DFT results

## CuCrS2 (copper chromium disulfide) (R3m), neutral Cu antisite on the Cr site (CuCr), periodic cell with 28 atoms
DFT-PBEsol results
remark: doubtful: the moment doesn't fit the electron count, so bands are partly filled on this k-mesh
calculated widest gap near the Fermi level: 0.241 eV
calculated gap between filled and empty levels: 0.000 eV
experiment: CuCrS2 (R3m): band gap 0.83 eV (nanostructure, UV-vis-NIR absorption)